DFT results

Task: estimate the PBEsol+D3 result for C6H16Ga2Cl4N2 (space group P-1) (on the lattice of C6H16Al2Cl4N2).
Answer: calculated bandgap energy 4.72 eV

Experiment gives ZrO2 (tetragonal, P42/nmc) a smallest direct gap of 5.87 eV (film, nanostructure, 5 nm layers in Al2O3 nanolaminate, Al2O3 absorption subtracted, optical transmission and reflection).
Q: What does GW (G₀W₀@PBE) give for zirconia (space group P42/nmc, #137)?
A: The calculated direct band gap is 5.680 eV.

Task: estimate the r2SCAN result for V2NbSi (space group Ama2, #40) (-0.5% biaxial strain parallel to (100)).
Answer: longest center-to-vertex distance in the V coordination polyhedron 3.006 Å and (100) out-of-plane strain 0.296 %

Task: estimate the WC result for Li2HCl (space group R-3m, #166).
Answer: mean atomic volume 13.0 Å³/atom

Experimentally, YbRbS2 (R-3m) has a volume of 26.11 Å³/atom (293 K, diffraction).
Q: What does PBEsol give for YbRbS2 (space group P63/mmc, #194)?
A: The mean atomic volume is 25.4 Å³/atom.

Q: What does SOGGA give for Pt3In (space group I4/mmm)?
A: The DOS near E_F (about ±0.2 eV) is 0.886 states/eV per atom, the average electron speed at the Fermi level is 3.374 10⁵ m/s, the isotropic shear modulus μ (Hill approximation) is 61.92 GPa, the modulus of elasticity (Hill average) is 170.7 GPa, the second-order elastic constant C11 is 292.4 GPa and the second-order elastic constant C12 is 191.0 GPa.

Task: estimate the rev-vdW-DF2 result for TiV2S4Se2 (space group P3m1, #156) (at the lattice parameters of V2CrS4Se2).
Answer: DOS near E_F (about ±0.2 eV) 0.597 states/eV per atom, near-E_F spin polarization -25.02 % and largest local magnetic moment (spin contribution) 0.696 Bohr magnetons

Q: What does PBEsol give for Ga2CoMgSr (space group P4/mmm, #123) (ferromagnetic (100) planes stacked antiferromagnetically)?
A: The mean atomic volume is 20.2 Å³/atom.

Q: What does r2SCAN give for V3Co (space group Pm-3n) (+1% biaxial strain in the (110) plane)?
A: The volumetric mass density is 7.068 g/cm3, the mean distance to the closest neighbouring atom is 2.378 Å, the minimum first-shell coordination distance d_min of V is 2.309 Å, the longest center-to-vertex distance in the V coordination polyhedron is 2.858 Å and the (110) out-of-plane strain is -0.799 %.

Task: estimate the PET-OMAD-S (machine-learned potential) result for Pt7Sc (space group Fm-3m, #225).
Answer: longitudinal sound velocity v_l (polycrystalline) 4.259 km/s, polycrystalline transverse sound velocity 2.028 km/s and Debye temperature derived from elastic moduli 274.2 K

Q: What does MACE-MPA-0 (machine-learned potential) give for ordered Zr1.5Ti1.5Ga (space group P-6m2, #187)?
A: The isotropic shear modulus μ (Hill approximation) is 25.08 GPa, the modulus of elasticity (Hill average) is 70.33 GPa, the second-order elastic constant C11 is 148.1 GPa, the second-order elastic constant C12 is 136.7 GPa, the second-order elastic constant C13 is 77.86 GPa and the second-order elastic constant C33 is 195.6 GPa.

Task: estimate the r2SCAN result for kesterite ZnAg2SiS4 ((001) plane strained biaxially by -4.5%, remaining dimensions unchanged).
Answer: strain energy 46.00 meV per atom and mean biaxial stress (tension positive) -8.682 GPa

Q: What does rev-vdW-DF2 give for Ga4Ge4Te3S (space group Pm, #6)?
A: The mean atomic volume is 27.0 Å³/atom.

Q: What does GW (G₀W₀@r2SCAN) give for ordered W0.25Mo0.75Se2 (space group P-6m2, #187) ((0001) plane strained biaxially by -3%, remaining dimensions unchanged)?
A: The calculated bandgap energy is 1.35 eV.

Q: What does CHGNet 0.3.0 (machine-learned potential) give for CuBSSe (space group Cc, #9)?
A: The mean atomic volume is 15.6 Å³/atom.

Task: estimate the PBEsol result for ZnHg2MgTe4 (space group I-4, #82).
Answer: calculated bandgap energy 0.45 eV

Task: estimate the r2SCAN result for InAlS2 (space group Cm).
Answer: S-site bond length averaged over the 2 nearest neighbours 2.261 Å

Q: What does PBEsol+SOC give for BaMnAlIn2 (space group P4/mmm)?
A: The calculated bandgap energy is 0.00 eV.

Task: estimate the M05-2X result for GaIn3P3As (space group P3m1, #156).
Answer: calculated direct band gap 3.003 eV

Q: What does PBEsol give for Pt8Ir4AlTaTi2 (space group Fmm2, #42)?
A: The formation energy is -0.76 eV per atom.

Q: What does CAM-B3LYP give for C4Cl4S3 (space group P-1, #2) (at a pressure of 4.5 GPa)?
A: The calculated direct band gap is 5.800 eV.

Q: What does SCAN+rVV10 give for MnAl2Ge (space group Cmcm) (-3% biaxial strain in the (010) plane)?
A: The magnetization M is 0.24 μB/atom.

Q: What does PBEsol give for CuNi9Fe2 (space group P4/mmm, #123)?
A: The lattice constant a is 3.484 Å, the c lattice constant is 10.46 Å, the volumetric mass density is 9.203 g/cm3 and the mean distance to the closest neighbouring atom is 2.445 Å.

Q: What does vdW-DF-cx give for GeSiO4 (space group Fdd2)?
A: The mean atomic volume is 15.1 Å³/atom.

Task: estimate the HSE06 result for GaNi2Mg (space group Fm-3m, #225).
Answer: DOS near E_F (about ±0.2 eV) 0.428 states/eV per atom, average electron speed at the Fermi level 7.645 10⁵ m/s, second-order elastic constant C11 131.3 GPa, second-order elastic constant C12 131.6 GPa and second-order elastic constant C44 86.47 GPa

Q: What does HSE12s give for ScCsS2 (space group P63/mmc, #194) (at the lattice parameters of CsTmS2)?
A: The calculated direct band gap is 3.586 eV.

Q: What does MACE-MPA-0 (machine-learned potential) give for Cr7SrO12 (space group Im-3, #204)?
A: The bulk elastic modulus is 180 GPa.

Q: What does PET-MAD-S 1.6 (machine-learned potential) give for BiZnPd5 (space group P4/mmm, #123) (+2% biaxial strain parallel to (001))?
A: The strain energy is 3.384 meV per atom and the mean biaxial stress (tension positive) is 1.486 GPa.

Q: What does WC give for VNbCu2O6 (space group R3, #146) (uniaxially strained by -3% along [0001])?
A: The calculated bandgap energy is 0.79 eV.

Task: estimate the HSE06+D3(BJ) result for Sc2SeO5 (space group Aem2).
Answer: calculated direct band gap 5.169 eV

Q: What does r2SCAN+SOC give for GaZn3Sr4 (space group Pmm2, #25)?
A: The formation energy is -0.27 eV per atom.

Task: estimate the PET-OMat-S (machine-learned potential) result for Mg2V3HfC2 (space group P3m1, #156).
Answer: isotropic shear modulus μ (Hill approximation) 52.98 GPa, modulus of elasticity (Hill average) 135.1 GPa, second-order elastic constant C11 194.8 GPa, second-order elastic constant C12 59.51 GPa, second-order elastic constant C13 59.50 GPa and second-order elastic constant C33 157.0 GPa